DFT results

With SOGGA, we obtain for NbW2C2N [Amm2] an electronic density of states near the Fermi level (within about 0.2 eV) of 0.135 states/eV per atom.
Calculations on W2RuNi [Pmm2] (+1% uniaxial strain along [001]) with r²SCAN (remark: doubtful: the average over energy may be far from the value at the Fermi level itself, and can even change the other way) yield an electronic density of states near the Fermi level (within about 0.2 eV) of 0.889 states/eV per atom.
With HSE06, we obtain for Er2SbO2 [I4/mmm] (at the lattice parameters of La2SbO2) an electronic density of states near the Fermi level (within about 0.2 eV) of 0.125 states/eV per atom, a spin polarization around the Fermi energy of -0.30 % and a largest atomic spin magnetic moment of 2.975 μB.
With PBEsol, we obtain for W2SiGe [P2/m] (on the lattice of Ti2SiGe) (remark: doubtful: a control may not isolate what it is meant to, or may not be quite as described) an electronic density of states near the Fermi level (within about 0.2 eV) of 0.807 states/eV per atom, an average Fermi velocity of 4.520 10⁵ m/s, an orientationally averaged unscreened plasma frequency of 6.271 eV and a ρ0λ averaged over transport directions of 7.024 10⁻¹⁶ Ω m².
With r2SCAN+SOC, we obtain for Au4Sc [I4/m] an electronic density of states near the Fermi level (within about 0.2 eV) of 0.263 states/eV per atom.
With SCAN, we obtain for HfTaZn2 [P4/mmm] an electronic density of states near the Fermi level (within about 0.2 eV) of 0.561 states/eV per atom and an average Fermi velocity of 4.689 10⁵ m/s.
Calculations on TiRu5 [P-62m] with WC yield an electronic density of states near the Fermi level (within about 0.2 eV) of 1.241 states/eV per atom.
With LDA, we obtain for FeAu [P4/nmm] an electronic density of states near the Fermi level (within about 0.2 eV) of 0.771 states/eV per atom, an average Fermi velocity of 3.743 10⁵ m/s, a spin polarization around the Fermi energy of -52.04 % and a largest atomic spin magnetic moment of 2.531 μB. When FeAu (P4/mmm) is measured, the ordered moment is 2.5 μB (film, for Fe).
Calculations on Y2SbTe [R3m] with rSCAN yield an electronic density of states near the Fermi level (within about 0.2 eV) of 0.604 states/eV per atom and an average Fermi velocity of 3.526 10⁵ m/s.
With HSE06, we obtain for La2CuSi3 [P-6m2] (on the lattice of La2AgSi3) (remark: doubtful) an electronic density of states near the Fermi level (within about 0.2 eV) of 0.426 states/eV per atom.
Calculations on Y3Au2Si [P4/mmm] (on the lattice of Y3Au2Ga) with BLYP yield an electronic density of states near the Fermi level (within about 0.2 eV) of 0.839 states/eV per atom.
With PBEsol, we obtain for Zr5Zn [P-62m] (+0.75% shear strain between [1-100] and [11-20]) an electronic density of states near the Fermi level (within about 0.2 eV) of 0.971 states/eV per atom, an energy relative to the unstrained structure of 0.172 meV atom⁻¹ and a shear stress of 0.343 GPa.
With r²SCAN, we obtain for Hf2SnC (hafnium tin carbide) [R3m] an electronic density of states near the Fermi level (within about 0.2 eV) of 0.323 states/eV per atom and an average Fermi velocity of 6.869 10⁵ m/s.
With r²SCAN, we obtain for NbPt [P4/mmm] an electronic density of states near the Fermi level (within about 0.2 eV) of 0.548 states/eV per atom and an average Fermi velocity of 6.524 10⁵ m/s.
With TM, we obtain for TiSe3 (titanium triselenide) [P2_1/m] (strained +2.4% in shear between [010] and [100]) an electronic density of states near the Fermi level (within about 0.2 eV) of 0.098 states/eV per atom.
Calculations on ordered Ta0.5Nb2.5Fe [I4/mmm] with PBEsol yield an electronic density of states near the Fermi level (within about 0.2 eV) of 0.801 states/eV per atom, a spin polarization around the Fermi energy of 17.53 %, a shear modulus (VRH average) of 60.88 GPa, an isotropic Young's modulus in the Voigt–Reuss–Hill (VRH) scheme of 165.8 GPa, an elastic modulus C11 of 283.1 GPa and an elastic modulus C12 of 179.4 GPa.